Computed values

We ran r²SCAN+SOC on Zr2TiN2 (space group C2/m) and found that its calculated band gap is 0.00 eV. We ran HSE06 on CeRh2Ge2 (space group I4/mmm) and found that its calculated band gap is 0.00 eV. We ran LDA on CaHgO2 (space group R-3m) and found that its calculated band gap is 2.28 eV. When a thin (010)-oriented layer of W2Ga2Al7 (approximately 12 Å thick, indexed in the unit cell of the ordered structure) is calculated with BEEF-vdW, the calculated band gap is 0.00 eV. We ran HSE03+SOC on SrCaSi4(100) (space group I-4m2) (thickness t = 10.8 Å) and found that its calculated band gap is 0.00 eV. We ran HSE06 on a two-dimensional structure of SnPtSe4 (space group C2/m) (3-layer) and found that its calculated band gap is 1.21 eV. We ran HISS on pyrite-type iron ditelluride(001) (thickness t = 9.3 Å) and found that its calculated band gap is 1.92 eV. Experimentally, bulk FeTe2 (marcasite, Pnnm) has a band gap of 0.92 eV (polycrystal, thermal gap, from data above 600 K). When CoNiGe (space group P-62m) is calculated with PBEsol+DMFT, the calculated band gap is 0.00 eV. When the (001) surface of MgB4 (space group Pnma) (3.7 Å film) is calculated with HSE12s, the calculated band gap is 0.00 eV. When Ta3VPt8Ni4 (space group I222) is calculated with r2SCAN, the calculated band gap is 0.00 eV. When a (110) film of Sr2Cu (about 8 Å thick, with Au for the outermost Cu) is calculated with optB88-vdW, the calculated band gap is 0.00 eV. We ran r²SCAN+rVV10+SOC on ZrTa2C3(010) (space group C2/c) (thickness t = 14.3 Å) and found that its calculated band gap is 0.00 eV. When TaNbGe(001) (space group Pnma) (thickness t = 12.7 Å) is calculated with PBEsol, the calculated band gap is 0.00 eV. We ran HSE06 on GaAl4P2As3(11-20) (space group R3m) (thickness t = 5.9 Å) and found that its calculated band gap is 0.99 eV. We ran HSE06 on Sc2IrPt(110) (space group P4/mmm) (thickness t = 6.8 Å) and found that its calculated band gap is 0.00 eV. When NiC2N2S2 (space group C2/m) is calculated with PBEsol+SOC, the calculated band gap is 0.28 eV. Measurements on it find a band gap of 2.5 eV (powder, diffuse reflectance). We ran PBEsol on Ba2PbZr3O9 (space group C2) and found that its calculated band gap is 3.37 eV. We ran r2SCAN on Ti4C3Bi(11-20) (space group R-3m) (thickness t = 4.7 Å) and found that its calculated band gap is 0.00 eV. When rhombohedral bismuth telluride is calculated with HSE06, the calculated band gap is 0.80 eV. In the lab, it shows a band gap of 0.13 eV (trigonal). We ran HSEsol on LaAsS(010) (space group Pnma) (thickness t = 9.8 Å) and found that its calculated band gap is 0.00 eV. We ran HSE06 on MoRh3Al2(110) (space group P4/mmm) (thickness t = 8.1 Å) and found that its calculated band gap is 0.00 eV. We ran HSE06 on BaAg3Sb2(110) (space group C2/m) (thickness t = 13.2 Å) and found that its calculated band gap is 0.00 eV. We ran HSE06 on the (001) surface of RhSb2 (space group P21/c) (9.0 Å film) and found that its calculated band gap is 0.00 eV. When Ti2Ni2Ga(101) (space group P4/mbm) (thickness t = 9.6 Å) is calculated with r2SCAN, the calculated band gap is 0.00 eV. We ran HSE06 on a (110) film of LaAgCu (about 8 Å thick (on the ordered crystal's own axes)) and found that its calculated band gap is 0.00 eV. When PbSi2Ge2O9 (space group Ama2) is calculated with r2SCAN, the calculated band gap is 3.59 eV. When WNi2(110) (space group Immm) (thickness t = 4.2 Å) is calculated with HSE06, the calculated band gap is 0.00 eV. We ran HSE06 on KCaSbI6(11-20) (space group P312) (thickness t = 3.9 Å) and found that its calculated band gap is 2.50 eV. When the (10-10) surface of MgTiN2 (space group R-3m) (6.1 Å film) is calculated with LDA, the calculated band gap is 0.00 eV. We ran HISS on SrLaZn2Si2(11-20) (space group P-3m1) (thickness t = 10.5 Å) and found that its calculated band gap is 0.00 eV. When Si4C3Ge (space group Pmc2_1) is calculated with PBEsol+D3(BJ), the calculated band gap is 0.52 eV. When Ba5SeS3Te (space group Cm) is calculated with HSE06, the calculated band gap is 2.73 eV.